{"formula": "Y8P4TeSe3", "sg": "Imm2", "case": "at 2 GPa", "xc": "r2SCAN", "lattice constant a [Å]": 3.998, "lattice constant b [Å]": 27.40, "lattice constant c [Å]": 6.922, "density [g/cm³]": 5.254, "mean distance to the nearest neighbour [Å]": 2.810, "shortest distance from P to its first shell of neighbours [Å]": 2.739}
{"formula": "N (nitrogen)", "sg": "C2/c, No. 15", "case": "P = 4 GPa", "observed": "N (solid) at ambient pressure: density = 1.03 g/cm³ (solidified gas)", "xc": "HSE06+D3", "lattice constant a [Å]": 5.595, "lattice constant b [Å]": 3.573, "lattice constant c [Å]": 6.354, "density [g/cm³]": 1.559, "mean distance to the nearest neighbour [Å]": 1.101, "shortest distance from N to its first shell of neighbours [Å]": 1.101}
{"formula": "Sr₂Cu₃O₅", "sg": "Cmmm, No. 65", "case": "-1% isotropic strain within the (010) plane", "observed": "Sr2Cu3O5 (Cmmm): a = 3.929 Å (290 K, powder X-ray diffraction, on the paper's own axes)", "xc": "r2SCAN", "lattice constant a [Å]": 3.876, "lattice constant b [Å]": 19.48, "lattice constant c [Å]": 3.438, "density [g/cm³]": 5.704, "mean distance to the nearest neighbour [Å]": 2.042, "shortest distance from Sr to its first shell of neighbours [Å]": 2.591}
{"formula": "Cd2Zn3Ga3", "sg": "R32", "case": "+2% biaxial strain in the (0001) plane", "xc": "r2SCAN", "lattice constant a [Å]": 7.372, "lattice constant c [Å]": 9.148, "density [g/cm³]": 7.290, "mean distance to the nearest neighbour [Å]": 2.687, "shortest distance from Ga to its first shell of neighbours [Å]": 2.619, "longest distance from Ga to its first shell of neighbours [Å]": 3.239}
{"formula": "CoAl (cobalt aluminide)", "sg": "P2₁3, No. 198", "observed": "CoAl (Pm-3m): density = 6.1 g/cm³", "xc": "PBEsol", "lattice constant a [Å]": 4.545, "density [g/cm³]": 6.080, "mean distance to the nearest neighbour [Å]": 2.360, "shortest distance from Co to another atom [Å]": 2.360}
{"formula": "YNi₄B", "sg": "P6/mmm, No. 191", "case": "P = 2.5 GPa", "xc": "r2SCAN", "lattice constant a [Å]": 4.926, "lattice constant c [Å]": 6.853, "density [g/cm³]": 7.716, "mean distance to the nearest neighbour [Å]": 2.227, "shortest distance from B to its first shell of neighbours [Å]": 2.017, "longest distance from B to its first shell of neighbours [Å]": 2.017}
{"formula": "C₃H₅N₃O₄", "sg": "Cc, No. 9", "case": "P = 6 GPa", "observed": "C3H5N3O4 (Cc): a = 3.622, b = 17.385, c = 9.026 Å (single crystal, 173 K, single-crystal X-ray diffraction, on the paper's own axes)", "xc": "r²SCAN+D3(BJ)", "lattice constant a [Å]": 3.153, "lattice constant b [Å]": 16.56, "lattice constant c [Å]": 8.744, "density [g/cm³]": 2.140, "mean distance to the nearest neighbour [Å]": 1.121, "shortest distance from H to its first shell of neighbours [Å]": 1.018}
{"formula": "Hg₃BiI₃", "sg": "Pm, No. 6", "case": "ε_[010] = -4.5%, uniaxial", "xc": "r2SCAN", "lattice constant a [Å]": 7.693, "lattice constant b [Å]": 4.905, "lattice constant c [Å]": 7.731, "density [g/cm³]": 6.977, "mean distance to the nearest neighbour [Å]": 2.843, "shortest distance from Hg to its first shell of neighbours [Å]": 2.763}
{"formula": "LuFe₂", "sg": "Fd3̄m, No. 227", "observed": "a = 7.217 Å", "xc": "PBEsol", "lattice constant a [Å]": 7.009, "density [g/cm³]": 11.06, "mean distance to the nearest neighbour [Å]": 2.621}
{"formula": "γ''-NbNi₃", "case": "ε_[001] = -1%, uniaxial", "observed": "unstrained NbNi3 (D022, I4/mmm): a = 3.62, c = 7.41 Å", "xc": "r2SCAN", "lattice constant a [Å]": 3.618, "lattice constant c [Å]": 7.344, "density [g/cm³]": 9.294, "mean distance to the nearest neighbour [Å]": 2.558, "shortest distance from Ni to its first shell of neighbours [Å]": 2.558, "longest distance from Ni to its first shell of neighbours [Å]": 2.577}
{"formula": "Sr₂IrInO₆", "sg": "C2/m, No. 12", "xc": "r2SCAN", "lattice constant a [Å]": 9.846, "lattice constant b [Å]": 5.668, "lattice constant c [Å]": 5.797, "density [g/cm³]": 7.265, "mean distance to the nearest neighbour [Å]": 2.096, "β of the conventional cell [°]": 125.2}
{"formula": "In4AlP4Sb", "sg": "R3m", "case": "-1% uniaxial strain along [0001]", "xc": "r2SCAN", "lattice constant a [Å]": 4.207, "lattice constant c [Å]": 51.24, "density [g/cm³]": 4.643, "mean distance to the nearest neighbour [Å]": 2.521, "shortest distance from P to its first shell of neighbours [Å]": 2.349, "longest distance from P to its first shell of neighbours [Å]": 2.564}
{"formula": "TaNb₂N₃", "sg": "Immm, No. 71", "xc": "r2SCAN", "lattice constant a [Å]": 3.111, "lattice constant b [Å]": 4.401, "lattice constant c [Å]": 9.431, "density [g/cm³]": 10.52, "mean distance to the nearest neighbour [Å]": 2.174, "shortest distance from N to its first shell of neighbours [Å]": 2.141}
{"formula": "C₉H₄Cl₃IO", "sg": "P1̄, No. 2", "case": "P = 1.5 GPa", "observed": "C9H4Cl3IO (P-1): a = 4.266, b = 10.494, c = 13.381 Å (single crystal, 296 K, single-crystal X-ray diffraction, on the paper's own axes)", "xc": "r²SCAN+D3(BJ)", "lattice constant a [Å]": 3.973, "lattice constant b [Å]": 10.01, "lattice constant c [Å]": 12.88, "density [g/cm³]": 2.464, "mean distance to the nearest neighbour [Å]": 1.333, "shortest distance from Cl to its first shell of neighbours [Å]": 1.716}
{"formula": "C26H12Br4FeO2S12", "sg": "C2/c", "case": "-1% biaxial strain in the (001) plane", "observed": "C26H12Br4FeO2S12 (C2/c): a = 39.69, b = 7.01, c = 13.14 Å (296.1 K, X-ray diffraction, on the paper's own axes)", "xc": "r²SCAN+D3(BJ)", "lattice constant a [Å]": 39.17, "lattice constant b [Å]": 6.841, "lattice constant c [Å]": 13.12, "density [g/cm³]": 2.177, "mean distance to the nearest neighbour [Å]": 1.402, "shortest distance from H to its first shell of neighbours [Å]": 1.079}
{"formula": "Zr4Co3NiSi4", "sg": "I-42m", "xc": "PBEsol", "lattice constant a [Å]": 5.757, "lattice constant c [Å]": 11.51, "density [g/cm³]": 6.205, "mean distance to the nearest neighbour [Å]": 2.484, "shortest distance from Co to its first shell of neighbours [Å]": 2.478, "longest distance from Co to its first shell of neighbours [Å]": 2.495}
{"formula": "LaYNi2Ge4", "sg": "Amm2", "case": "+0.75% biaxial strain in the (001) plane", "xc": "r2SCAN", "lattice constant a [Å]": 4.206, "lattice constant b [Å]": 4.249, "lattice constant c [Å]": 16.64, "density [g/cm³]": 7.102, "mean distance to the nearest neighbour [Å]": 2.545, "shortest distance from La to its first shell of neighbours [Å]": 3.189}
{"formula": "NiIn₄Ag", "sg": "P4/mmm, No. 123", "case": "+0.5% isotropic strain within the (001) plane", "xc": "r2SCAN", "lattice constant a [Å]": 3.133, "lattice constant c [Å]": 12.67, "density [g/cm³]": 8.359, "mean distance to the nearest neighbour [Å]": 2.894, "shortest distance from Ag to its first shell of neighbours [Å]": 3.058, "longest distance from Ag to its first shell of neighbours [Å]": 3.133}
{"formula": "Al₅As₄Sb", "sg": "Imm2, No. 44", "xc": "HSE06", "lattice constant a [Å]": 4.081, "lattice constant b [Å]": 20.43, "lattice constant c [Å]": 5.768, "density [g/cm³]": 3.842, "mean distance to the nearest neighbour [Å]": 2.477, "shortest distance from Al to its first shell of neighbours [Å]": 2.457}
{"formula": "BaSrTl₂I₆", "sg": "R3, No. 146", "xc": "r2SCAN", "lattice constant a [Å]": 8.750, "lattice constant c [Å]": 22.75, "density [g/cm³]": 4.608, "mean distance to the nearest neighbour [Å]": 3.356, "shortest distance from Tl to its first shell of neighbours [Å]": 3.503, "longest distance from Tl to its first shell of neighbours [Å]": 3.557}
{"formula": "Mg₈Pt₄Pd₂ZnIn", "sg": "P2/m, No. 10", "xc": "r2SCAN", "lattice constant a [Å]": 7.821, "lattice constant b [Å]": 4.509, "lattice constant c [Å]": 7.857, "density [g/cm³]": 8.700, "mean distance to the nearest neighbour [Å]": 2.707, "β of the conventional cell [°]": 109.6}
{"formula": "FeIrNi₆", "sg": "P4/mmm, No. 123", "xc": "PBEsol", "lattice constant a [Å]": 5.007, "lattice constant c [Å]": 3.530, "density [g/cm³]": 11.27, "mean distance to the nearest neighbour [Å]": 2.478}
{"formula": "Ti₅Al₂C₃ MAX phase", "case": "-2% isotropic strain within the (112̄0) plane", "observed": "unstrained Ti5Al2C3 (R-3m): a = 3.064, c = 48.23 Å (powder, X-ray diffraction)", "xc": "r2SCAN", "lattice constant a [Å]": 3.025, "lattice constant c [Å]": 47.55, "density [g/cm³]": 4.293, "mean distance to the nearest neighbour [Å]": 2.221, "shortest distance from Ti to its first shell of neighbours [Å]": 2.043, "longest distance from Ti to its first shell of neighbours [Å]": 2.185}
{"formula": "NbPt₃S₄Se₄", "sg": "P3m1, No. 156", "case": "P = 1 GPa", "xc": "r²SCAN+D3(BJ)", "lattice constant a [Å]": 3.587, "lattice constant c [Å]": 21.41, "density [g/cm³]": 7.813, "mean distance to the nearest neighbour [Å]": 2.468, "mean distance from the Nb site to its 6 nearest neighbours [Å]": 2.516}